Simulation summary

| Compound | Symmetry | Functional | Volume [Å³ per atom] | lab value |
|---|---|---|---|---|
| AgCuAl | P3m1 | EAM (force field) | 15 | - |
| YInO3 | C2/m | SevenNet-0 (machine-learned potential) | 15 | YInO3 (P63cm): volume = 13.86 Å³/atom (diffraction) |
| Al4P3N | P-43m | PET-OMat-S (machine-learned potential) | 18 | - |
| MgZn2O3 | P3m1 | DFT-LDA | 11 | - |